Computed values

formula  space group  system  measured  functional  remark  result
Ti3Ta2Ru4Cu  P4mm  -  -  DFT (r2SCAN)  -  near-Fermi-level density of states (DOS, window half-width ≈ 0.2 eV) 0.396 states/eV per atom
ordered In₀.₅Ga₁.₅O₃  Cm, No. 8  under biaxial strain of +3% in the (001) plane  -  GFN1-xTB (tight binding)  -  E_strained − E_unstrained 14.88 meV/atom; ⟨σ_∥⟩ (tension positive) 6.413 GPa
K₃Cu₃As₂  R3̄m, No. 166  (0001) in-plane biaxial strain of +3%, no out-of-plane cell relaxation  -  GLLB-SC  -  harmonic mean of the directional hole effective masses 0.979 m0
ordered HgS₀.₅Se₀.₅  P4̄m2, No. 115  -  -  MACE-MPA-0 (machine-learned potential)  without LO-TO splitting  highest-frequency Γ mode without LO–TO splitting 202 cm^-1
InGaS₃  R3c, No. 161  under biaxial strain of +1.5% in the (0001) plane  -  DFT (r2SCAN)  -  E_strained − E_unstrained 5.066 meV/atom; ⟨σ_∥⟩ (tension positive) 2.626 GPa
Sr₃HfVO₇  I4mm, No. 107  -  -  CHGNet 0.3.0 (machine-learned potential)  -  lowest Γ-point phonon frequency excluding acoustic modes (imaginary reported as negative) 67.40 cm^-1
skutterudite IrSb₃  -  -  volume = 24.73 Å³/atom (diffraction)  PET-OMat-S (machine-learned potential)  -  cell volume per atom 25.9 Å3/atom
CdCl2-type NiCl₂  -  under biaxial strain of +1% in the (0001) plane  -  DFT (LDA)  -  lowest Γ-point phonon frequency excluding acoustic modes (imaginary reported as negative) 185.1 cm^-1